DFT results

1. beta-BaP2O6: evGW0 calculated E_g 9.4 eV
2. spinel Lu2CdS4: DFT-HSE06 calculated E_g 2.1 eV [lab value: band gap = 2.5 eV (powder, 300 K, optical)]
3. TcAsS (space group No. 2): DFT-HSE06 calculated E_g 0.0 eV
4. olivine Mg2GeO4: DFT-HSE06 calculated E_g 5.5 eV [lab value: Mg2GeO4 (spinel, Fd-3m): optical gap = 5.1 eV (film, spectroscopic ellipsometry)]
5. AgHF2 (space group No. 123): DFT-HSE06 calculated E_g 3.5 eV
6. Gd2SnS2I4 (space group No. 164): r²SCAN+rVV10 calculated E_g 2.1 eV
7. Ba2BiI (space group No. 166): r²SCAN+rVV10 calculated E_g 1.1 eV
8. KCu3Te2 (space group C2/m): r²SCAN+rVV10 calculated E_g 0.6 eV